Within vdW-DF3-opt2, Mo3Se8Ti (Pmm2) is found to have a DOS near E_F (about ±0.4 eV) of 0.377 states/eV per atom.

tolovkite (IrSSb) (P213) was studied in HSE, where its atomic volume equals 18.3 A^3/atom. When IrSSb (Pca21) is measured, the volume is 18.23 Å³/atom (diffraction).

Ge replacing Al in AlBiO6Ru2 (R3) (1 in every 4 substituted) was studied in AM05 (remark: doubtful: it includes the strain energy of another functional's geometry), where its substitution energy E_sub equals 3.55 eV.

Within r²SCAN, Cr replacing Nb (site 1 of 2) in NbRh (Pmma) (1 in every 12 substituted) is found to have a substitution energy E_sub of 0.64 eV.